Compound & Space group & Case & experiment & Method & Remark & Result \\
\hline
6H-lead diiodide & P3m1 & S-on-I substitution (site 3 of 6), on 1 of 24 sublattice sites & undoped PbI2 (P-3m1): band gap 2.55 eV (a direct gap, at about 4 K, from the exciton series) & HSE06 hybrid DFT & - & computed largest eigenvalue gap in the neighborhood of the Fermi level 2.691 eV; computed E$_{gap}$ (HOMO-LUMO) 0.000 eV; total spin magnetic moment of the cell 1 μ_B; largest on-site spin moment 0.235 μ_B \\
ordered Cd$_{0.5}$Zn$_{0.5}$S & R3m & - & - & DFT-LDA & - & computed largest eigenvalue gap in the neighborhood of the Fermi level 1.123 eV; computed E$_{gap}$ (HOMO-LUMO) 1.123 eV \\
ordered Hg$_{0.5}$Zn$_{0.5}$S & P6$_{3}$mc & Cl-on-S substitution (next to 1 Hg and 3 Zn), on 1 of 16 sublattice sites & - & DFT (PBEsol) & - & computed largest eigenvalue gap in the neighborhood of the Fermi level 0.299 eV; computed E$_{gap}$ (HOMO-LUMO) 0.000 eV \\
Al2 Ga5 Sb7 & Imm2 & - & - & r2SCAN meta-GGA & - & computed largest eigenvalue gap in the neighborhood of the Fermi level 0.766 eV; computed E$_{gap}$ (HOMO-LUMO) 0.766 eV \\
AlSb & P3m1 & Sn substituting for Al, 1 in 18 & undoped AlSb (zincblende, F-43m): band gap 1.63 eV & HSE06+D3(BJ) & doubtful: the step to a band edge, which was taken from another method's bands, may not hold here & computed largest eigenvalue gap in the neighborhood of the Fermi level 0.671 eV; computed E$_{gap}$ (HOMO-LUMO) 0.000 eV \\
gallium germanium telluride & - & sheet & - & HSE06 hybrid DFT & - & computed largest eigenvalue gap in the neighborhood of the Fermi level 1.389 eV; computed E$_{gap}$ (HOMO-LUMO) 1.389 eV \\
ordered Sn$_{0.25}$Si$_{0.75}$O$_{2}$ & Cmmm & - & - & DFT-LDA & - & computed largest eigenvalue gap in the neighborhood of the Fermi level 3.291 eV; computed E$_{gap}$ (HOMO-LUMO) 3.291 eV \\
ordered Mg$_{0.5}$Zn$_{0.5}$O & Pm & neutral Mg vacancy defect (site 3 of 3), supercell of 24 atoms & Mg0.5Zn0.5O (alloy): band gap 4.5 eV (film, metastable solid solution) & HSE06 hybrid DFT & - & computed largest eigenvalue gap in the neighborhood of the Fermi level 2.026 eV; computed E$_{gap}$ (HOMO-LUMO) 0.517 eV; total spin magnetic moment of the cell 2 μ_B; largest on-site spin moment 0.541 μ_B \\
S1 Te1 W1 & R3m & - & - & r²SCAN+rVV10 & - & computed largest eigenvalue gap in the neighborhood of the Fermi level 0.593 eV; computed E$_{gap}$ (HOMO-LUMO) 0.593 eV \\
α-B & R-3m & - & B (phase not stated): band gap 1.58 eV (300 K) & DFT (PBEsol) & - & computed largest eigenvalue gap in the neighborhood of the Fermi level 1.325 eV; computed E$_{gap}$ (HOMO-LUMO) 1.325 eV \\
Cu1 La4 Li1 O8 & Cmmm & neutral O vacancy defect (next to 1 Cu and 1 Li), supercell of 28 atoms & - & r2SCAN meta-GGA & - & computed largest eigenvalue gap in the neighborhood of the Fermi level 0.534 eV; computed E$_{gap}$ (HOMO-LUMO) 0.341 eV \\
BST 50/50 & P4mm & F-on-O substitution (site 2 of 4), on 1 of 24 sublattice sites & Ba0.5Sr0.5TiO3 (alloy, Pm-3m): optical gap 3.2 eV (film, spin-coated at 8000 rpm on Si(100), annealed 850 C, reflectance Tauc plot) & DFT (PBE) & - & computed largest eigenvalue gap in the neighborhood of the Fermi level 1.907 eV; computed E$_{gap}$ (HOMO-LUMO) 0.000 eV \\